Calculated properties

DFT-PBEsol gives Cd6SSe5 (P3m1) a calculated largest energy gap near the Fermi level of 0.549 eV and a calculated energy gap between occupied and unoccupied states of 0.549 eV.
hybrid DFT (HSE06) gives a neutral S vacancy defect (site 5 of 8) in Al4GeSiS10 (Pmn21) (32-atom cell) a calculated largest energy gap near the Fermi level of 2.392 eV and a calculated energy gap between occupied and unoccupied states of 2.392 eV.
LAK predicts that As-site Te (site 2 of 2) in Al4PAs3 (Pmm2) (1 in 12) has a calculated largest energy gap near the Fermi level of 2.012 eV and a calculated energy gap between occupied and unoccupied states of 0.000 eV.
HSE06@PBE predicts that neutral Ga on the Al site in Ga3AlN4 (Cmm2) (under +1% of biaxial strain in the (110) plane, 32-atom cell) has a calculated largest energy gap near the Fermi level of 3.529 eV and a calculated energy gap between occupied and unoccupied states of 3.529 eV. Experiment gives Al0.25Ga0.75N (alloy) an optical gap of 4.2 eV (film, nanostructure, 10 K, approximate absorption edge, waveguide layer in GaN quantum dot heterostructure, photoluminescence excitation).
hybrid DFT (HSE06) gives a neutral Te vacancy defect (site 3 of 6) in a sheet of ScBiSb2Te6 (20-atom cell) a calculated largest energy gap near the Fermi level of 0.629 eV and a calculated energy gap between occupied and unoccupied states of 0.629 eV.
DFT-PBEsol predicts that Zr-site La in HfZrO4 (Pban) (1 in 4) has a calculated largest energy gap near the Fermi level of 4.032 eV and a calculated energy gap between occupied and unoccupied states of 0.000 eV.
r²SCAN+D3(BJ) gives Pb substituting for Bi (6-fold site) in Bi2TeI (R-3m) (under -1.6% of biaxial strain in the (0001) plane (on the ordered crystal's own axes), 25% Pb) a calculated largest energy gap near the Fermi level of 0.356 eV and a calculated energy gap between occupied and unoccupied states of 0.000 eV.
HSE06@PBE gives neutral B on the Al site (site 2 of 2) in AlBN2 (P3m1) (under -2% of biaxial strain in the (0001) plane (on the ordered crystal's own axes), 32-atom cell) a calculated largest energy gap near the Fermi level of 4.921 eV and a calculated energy gap between occupied and unoccupied states of 4.921 eV.
DFT-PBE gives a neutral Li-on-Ta antisite in Li2TaNbO6 (R3) (40-atom cell) a calculated largest energy gap near the Fermi level of 2.309 eV and a calculated energy gap between occupied and unoccupied states of 0.000 eV.
r²SCAN+D4 predicts that LiNO3 (R-3c) has a calculated largest energy gap near the Fermi level of 3.670 eV and a calculated energy gap between occupied and unoccupied states of 3.670 eV.
DFT-PBEsol predicts that a neutral Si-on-Zn antisite (site 2 of 2) in ZnSiO3 (Cm) (30-atom cell) has a calculated largest energy gap near the Fermi level of 2.062 eV and a calculated energy gap between occupied and unoccupied states of 2.062 eV.
DFT-PBEsol gives Li4SrSe2I2 (P4/mmm) a calculated largest energy gap near the Fermi level of 1.989 eV and a calculated energy gap between occupied and unoccupied states of 1.989 eV.
DFT-PBE predicts that neutral Si on the Ge site (site 1 of 3) in Ge3Si5 (R3m) (32-atom cell) has a calculated largest energy gap near the Fermi level of 0.560 eV and a calculated energy gap between occupied and unoccupied states of 0.560 eV.
HSE06@PBE predicts that neutral Bi on the Sb site in a sheet of BiSbTe3 (20-atom cell) has a calculated largest energy gap near the Fermi level of 1.298 eV and a calculated energy gap between occupied and unoccupied states of 1.298 eV.
DFT (LDA) predicts that a neutral I vacancy defect in SbI3 (P-31m) (24-atom cell) (remark: doubtful: the moment doesn't fit the electron count, so bands are partly filled on this k-mesh) has a calculated largest energy gap near the Fermi level of 0.725 eV and a calculated energy gap between occupied and unoccupied states of 0.000 eV. Experimentally, undoped SbI3 (R-3) has a band gap of 2.1 eV (single crystal, 295 K, optical absorption).
DFT (r2SCAN) predicts that Al-site Zn in GaAlPAs (Pmm2) (12.5% Zn) has a calculated largest energy gap near the Fermi level of 1.473 eV and a calculated energy gap between occupied and unoccupied states of 0.000 eV.
DFT (r2SCAN) predicts that neutral Te on the S site in Zn3SSeTe (P3m1) (24-atom cell) has a calculated largest energy gap near the Fermi level of 1.071 eV and a calculated energy gap between occupied and unoccupied states of 1.071 eV.
DFT-PBE gives Na2Li2Ba3SrH12 (P-4m2) a calculated largest energy gap near the Fermi level of 1.847 eV and a calculated energy gap between occupied and unoccupied states of 1.847 eV.
LAK gives a neutral Mg vacancy (next to 3 Se and 1 Te) in Mg6S2Se3Te (P3m1) (48-atom cell) (remark: doubtful: the moment doesn't fit the electron count, so bands are partly filled on this k-mesh) a calculated largest energy gap near the Fermi level of 2.382 eV and a calculated energy gap between occupied and unoccupied states of 0.000 eV.
PBE+D4 gives a neutral S vacancy defect (site 1 of 8) in CdHgZn6S8 (P3m1) (48-atom cell) a calculated largest energy gap near the Fermi level of 0.893 eV and a calculated energy gap between occupied and unoccupied states of 0.893 eV.
HSE06@PBE gives neutral interstitial O in MgCdZn2O4 (P3m1) (32-atom cell) a calculated largest energy gap near the Fermi level of 2.138 eV and a calculated energy gap between occupied and unoccupied states of 2.138 eV.
DFT (LDA) gives a neutral O vacancy defect in hexagonal H2CdO2 (under +1% of biaxial strain in the (0001) plane (on the ordered crystal's own axes), 45-atom cell) a calculated largest energy gap near the Fermi level of 1.953 eV and a calculated energy gap between occupied and unoccupied states of 1.953 eV. As measured, H2CdO2 (P-3m1) has a band gap of 4.45 eV (nanostructure, 40 nm, optical absorption).
mBJ gives GaAl3O6 (R3) a calculated largest energy gap near the Fermi level of 6.721 eV and a calculated energy gap between occupied and unoccupied states of 6.721 eV. In the lab, GaAl3O6 (alloy, R-3c) shows a band gap of 7.88 eV (film, XPS energy-loss onset).
PBEsol0 gives SnS2 (Fd-3m) a calculated largest energy gap near the Fermi level of 2.596 eV and a calculated energy gap between occupied and unoccupied states of 2.596 eV. When SnS2 (P-3m1) is measured, the band gap is 2.14 eV (300 K, optical absorption).
DFT-PBE gives a neutral Se vacancy (site 2 of 2) in KAg3Se2 (C2/m) (36-atom cell) a calculated largest energy gap near the Fermi level of 0.560 eV and a calculated energy gap between occupied and unoccupied states of 0.560 eV. As measured, undoped KAg3Se2 (C2/m) has an optical gap of 1.0 eV (roughly, an indirect gap, at an unstated temperature, by UV–vis spectroscopy).
DFT (r2SCAN) predicts that GaB2AsSb2 (Cm) has a calculated largest energy gap near the Fermi level of 0.614 eV and a calculated energy gap between occupied and unoccupied states of 0.614 eV.
HSE03 predicts that Ge-site Al in Mg2SnGeO6 (R3) (1 in 4) has a calculated largest energy gap near the Fermi level of 4.176 eV, a calculated energy gap between occupied and unoccupied states of 0.000 eV, a total spin moment m_s of the cell of 1 Bohr magnetons and a largest on-site spin moment of 0.143 Bohr magnetons.
PBE+U predicts that Ti-site Fe in BaPbTi2O6 (Imm2) (25% Fe) (remark: doubtful) has a calculated largest energy gap near the Fermi level of 1.496 eV.
DFT (LDA) gives α-quartz SiO2 (P3221) a calculated largest energy gap near the Fermi level of 5.599 eV and a calculated energy gap between occupied and unoccupied states of 5.599 eV. When it is measured, the band gap is 9.0 eV (quartz, approximate).
PBE0@PBE predicts that MgZnSe2 (P3m1) has a calculated largest energy gap near the Fermi level of 3.466 eV and a calculated energy gap between occupied and unoccupied states of 3.466 eV.
HSE06@PBE predicts that Ba2HfO4 (I4/mmm) has a calculated largest energy gap near the Fermi level of 5.005 eV and a calculated energy gap between occupied and unoccupied states of 5.005 eV.
MS2 gives Si-site As (site 6 of 7) in Ge3Si7 (Cm) (1 in 21) a calculated largest energy gap near the Fermi level of 0.495 eV and a calculated energy gap between occupied and unoccupied states of 0.000 eV. When Si0.7Ge0.3 (alloy, amorphous) is measured, the optical gap is 1.5 eV (film, hydrogenated (a-SiGe:H), Tauc plot).